Calculations on antifluorite Rb2S [Fm-3m] (at 6 GPa) with PET-MAD-S 1.6+D3(BJ) (machine-learned potential) yield a mean atomic volume of 31.0 Å³/atom. Experiment gives Rb2S (Fm-3m) at ambient pressure a volume of 37.31 Å³/atom (diffraction).
With PBEsol on HSE06 bands+SOC, we obtain for bromellite (beryllia) (biaxial ε∥ = -1.5%, (0001) plane) a mean mobility of electrons over crystal directions at room temperature of 433.6 cm2/V·s, a mean μe in the strained plane at room temperature of 422.3 cm2/V·s and a μn (300 K, normal to strain plane) of 456.2 cm2/V·s.
With DFT-PBEsol, we obtain for α-germanium monotelluride [R3m, no. 160] (biaxial ε∥ = +1.2%, (0001) plane) a second-order elastic constant C33 of 55.49 GPa, a second-order elastic constant C44 of 30.52 GPa, an energy relative to the unstrained structure of 2.308 meV per atom, a mean biaxial stress (tension positive) of 1.164 GPa, a Poisson's ratio from the Hill-averaged bulk and shear moduli of 0.220 and a polycrystalline longitudinal sound velocity of 3.578 km/s. Experimentally, unstrained GeTe (R3m) has a longitudinal speed of sound of 3.437 km/s. Experimentally, unstrained GeTe (rhombohedral, R3m) has a Poisson's ratio of 0.25 (ceramic, 300 K, derived from ultrasonic sound velocities).
Calculations on ordered Ta0.5Nb0.5Mo [P2/m, no. 10] with DFT-PBEsol yield a Poisson's ratio from the Hill-averaged bulk and shear moduli of 0.343, a polycrystalline longitudinal sound velocity of 5.436 km/s, an isotropic aggregate VS of 2.660 km/s and a θD from elastic constants of 350.8 K.
Calculations on alpha-lithia (at 5 GPa) with DFT-PBEsol yield a CBM effective mass of 0.50 mₑ.
Calculations on CsCl-type LiAg [Pm-3m] with PET-OMat-S (machine-learned potential) yield a mean atomic volume of 16.1 Å³/atom. As measured, it has a volume of 15.90 Å³/atom (diffraction).
Calculations on zinc-blende aluminum antimonide with DFT (LDA) yield a Poisson's ratio from the Hill-averaged bulk and shear moduli of 0.276, an empirical-model Hv of 4.476 GPa, a polycrystalline longitudinal sound velocity of 4.723 km/s, an isotropic aggregate VS of 2.629 km/s and a θD from elastic constants of 284.4 K. Experimentally, AlSb (F-43m) has a Poisson's ratio of 0.268 (isotropic average of measured elastic constants), a Knoop hardness of 395 kgf/mm² (sphalerite, 25 g load), a longitudinal speed of sound of 4.91 km/s, a transverse speed of sound of 2.84 km/s and a Debye temperature of 292 K (referred to 0 K).
Calculations on Ga2AlP2Sb [I-4m2] with DFT (LDA) yield a CBM effective mass of 0.11 mₑ.
Calculations on Heusler ScCu2Al (keeping the ScCu2Ga lattice) with DFT (LDA) yield an incompressibility of 137 GPa.
Calculations on ordered AlP0.75As0.25 [P-4m2, no. 115] (keeping the Ga4P3As lattice) with DFT-PBEsol yield a lowest ω_opt(Γ) (< 0 if imaginary) of 90.42 cm^-1, a one-third of the trace of the high-frequency dielectric tensor of 8.580 and a long-wavelength refractive index n∞ averaged over polarisation directions of 2.929.
Calculations on rock-salt scandium monoselenide [Fm-3m, no. 225] with SCAN yield a DOS within ~0.2 eV of EF of 0.591 states/eV per atom and a mean magnitude of the group velocity on the Fermi surface of 6.812 10⁵ m/s.
With DFT (r2SCAN), we obtain for BeZnS2 [P-4m2, no. 115] (+1% strain applied along the [100] axis) a mean atomic volume of 17.0 Å³/atom.
Calculations on Na4Br3F [Pm-3m, no. 221] with DFT-PBEsol yield a mean atomic volume of 23.6 Å³/atom.
Calculations on antifluorite lithium telluride with PBE+D3 (remark: doubtful) yield a harmonic mean of the directional hole effective masses of 0.369 mₑ.
With DFT-PBEsol, we obtain for vanadium [Im-3m, no. 229] an incompressibility of 198 GPa. Experiment gives it a bulk modulus of 161.9 GPa (isothermal).
With DFT (LDA), we obtain for RbAg3Cl4 [Pm-3m] an enthalpy of formation of -0.76 eV/atom.
Calculations on hexagonal silver(I) oxide with DFT-PBEsol yield a density of 9.380 g/cm3, an average distance from each atom to its closest neighbor of 2.294 Å, an a of 3.088 Å, a c-axis lattice parameter of 4.967 Å and an average distance from the O site to its 6 nearest neighbors of 2.294 Å. As measured, Ag2O (P-3m1) has a = 3.072, c = 4.941 Å (CdI2 type (C6), high-pressure phase). As measured, Ag2O (cubic, Pn-3m) has a density of 7.14 g/cm³ (289.65 K).
With rev-vdW-DF2, we obtain for AlB2-type niobium diboride (at 2 GPa) a mean atomic volume of 9.2 Å³/atom.
With DFT-PBE, we obtain for Na2O [Fm-3m] (remark: without LO-TO splitting) a highest Γ-point phonon frequency of 268 cm^-1.
Calculations on TaGeSi [P4/nmm] with DFT (r2SCAN) yield a mean atomic volume of 15.3 Å³/atom.
Calculations on CsCl-type cesium bromide with DFT (LDA) yield a VRH shear modulus G of 12.34 GPa, a polycrystalline Young's modulus (Hill) of 31.05 GPa, a second-order elastic constant C11 of 37.02 GPa, a second-order elastic constant C12 of 13.52 GPa, a second-order elastic constant C44 of 12.76 GPa and a Poisson's ratio from the Hill-averaged bulk and shear moduli of 0.258. Experiment gives it a shear modulus of 8.6 GPa, a Young's modulus of 22.4 GPa (polycrystal, 293 K, Hill average computed from single-crystal elastic constants), a C11 of 31 GPa (CsCl structure, single crystal, 298 K, adiabatic, ultrasonic), a C12 of 8.07 GPa (CsCl type, single crystal, 298 K, adiabatic), a C44 of 7.5 GPa (CsCl structure, single crystal, 298 K, adiabatic, ultrasonic) and a Poisson's ratio of 0.266 (CsCl structure, 293 K, Hill average of single-crystal constants, ultrasonic pulse).
With DFT (r2SCAN), we obtain for ZrWC2 [P-6m2, no. 187] a mean atomic volume of 11.4 Å³/atom.
With DFT (LDA), we obtain for zinc-blende beryllium selenide [F-43m, no. 216] (-0.75% strain applied along the [111] axis) an energy relative to the unstrained structure of 0.560 meV per atom and a σ (uniaxial, tension positive) of -1.250 GPa.
Calculations on B1 lanthanum monosulfide with PBEsol+D3(BJ) yield a second-order elastic constant C44 of 23.01 GPa, a direction-averaged Drude plasma frequency of 6.093 eV, a (ρλ)_avg over directions of 10.68 10⁻¹⁶ Ω m², a Poisson's ratio from the Hill-averaged bulk and shear moduli of 0.296, a polycrystalline longitudinal sound velocity of 5.171 km/s and an isotropic aggregate VS of 2.784 km/s.